DFT results

PET-OMAD-S (machine-learned potential) run on ZnInAlTe4 (I-4) finished: formation energy = -0.4 eV per atom
DFT (r2SCAN) run on MoWB4 (R-3m), R-3m order with 0% unlike pairs finished: calculated band gap = 0.0 eV
OFR2 run on Y2Pt4MgGa (P-3m1, No. 164) finished: formation energy = -1.1 eV per atom
HSE06+D3 run on ScSiSe3 (P-31m, No. 162) finished: calculated band gap = 2.0 eV
AM05 run on BaLa2Ir (R-3m), +1% biaxial strain in the (0001) plane finished: calculated band gap = 0.0 eV
rev-vdW-DF2 run on Cu2CrI6 (R3) finished: density of states within about 0.2 eV of the Fermi level = 0.886 states/eV per atom, spin polarisation near the Fermi level = 33.84 %, largest spin moment on one atom = 2.928 μB
TM run on MnFe3Pb4 (R3) finished: calculated band gap = 0.0 eV
hybrid DFT (HSE06) run on VAu2 (Cmcm), +1.2% biaxial strain in the (010) plane (remark: doubtful: the result may have an error that comes from the set-up or the analysis) finished: largest spin moment on one atom = 2.523 μB
DFT (r2SCAN) run on Cu2CdGeS4 (C2, No. 5) finished: energy relative to the I-42m order = 15.59 meV/atom
DFT (r2SCAN) run on LN-type ZnTiO3 finished: calculated band gap = 3.2 eV [measured: ZnTiO3 (R-3): band gap = 3.1 eV]
r²SCAN+D3(BJ) run on TcF6 (R-3, No. 148) finished: volume = 13 Å³ per atom
PBEsol+D3(BJ) run on Cu4Al (P213), +3% biaxial strain in the (001) plane finished: reflectance at 589 nm = 67.55 %, refractive index at 589 nm = 2.378, refractive index at 193 nm = 1.065, extinction coefficient at 193 nm = 1.782
hybrid DFT (HSE06) run on LaBiO3 (P-3m1, No. 164), in the unit cell of YBiO3 finished: calculated smallest direct gap = 3.784 eV
DFT (r2SCAN) run on NaPb4Ta3O12 (Im-3m, No. 229) finished: formation energy = -2.2 eV per atom
HISS run on FeSi-type RuSi (P213) finished: calculated band gap = 1.0 eV [measured: band gap = 0.26 eV (electrical transport)]
PBEsol+D3 run on AlInSi2S6 (P312) finished: bulk modulus = 44 GPa